When AuCd-type MoPt is calculated with MEAM (force field), the volume per atom is 14.8 A^3/atom.
When tetragonal CaSc4Ga5 in #123 is calculated with DFT (PBEsol), the volume per atom is 19.1 A^3/atom.
We ran r2SCAN meta-GGA on monoclinic Sc4CNSeS in #10 and found that its volume per atom is 15.4 A^3/atom.
When orthorhombic Ir2CoNiRh2Al8 in #44 is calculated with HSE12s, the volume per atom is 14.0 A^3/atom.
When monoclinic YScAsTe in #8 is calculated with MACE-MPA-0 (machine-learned potential), the volume per atom is 25.1 A^3/atom.
When hexagonal HfNi6Si6 in #191 is calculated with r2SCAN meta-GGA, the volume per atom is 12.0 A^3/atom.
When HfTi4N4 in I4/m is calculated with r²SCAN+SOC, the volume per atom is 10.9 A^3/atom.
We ran revTPSS on hexagonal HfZrAl in #194 and found that its volume per atom is 19.8 A^3/atom.
We ran r2SCAN meta-GGA on tetragonal YTa2Ge2 in #139 and found that its volume per atom is 19.4 A^3/atom.
We ran r2SCAN meta-GGA on WSTe in F-43m and found that its volume per atom is 22.7 A^3/atom.
We ran DFT (PBEsol) on monoclinic Au2HgSiSTe3 in #8 and found that its volume per atom is 27.5 A^3/atom.
We ran r²SCAN+rVV10 on hexagonal PbO in #186 and found that its volume per atom is 20.9 A^3/atom. In the lab, PbO (P4/nmm) shows a volume of 19.83 Å³/atom (295 K, diffraction).
When hexagonal Ti6Si2C in #189 is calculated with MACE-MPA-0 (machine-learned potential), the volume per atom is 14.1 A^3/atom.
When cubic Cs2TlRuF6 in #225 is calculated with r²SCAN+D3(BJ)-ATM, the volume per atom is 19.8 A^3/atom.
When hexagonal SrMgAl4 in #191 is calculated with r²SCAN+SOC, the volume per atom is 22.4 A^3/atom.
When Cu2O in Pn-3m is calculated with MACE-MPA-0 (machine-learned potential), the volume per atom is 13.2 A^3/atom. In the lab, Cu2O (Pn-3m) shows a volume of 12.96 Å³/atom (diffraction).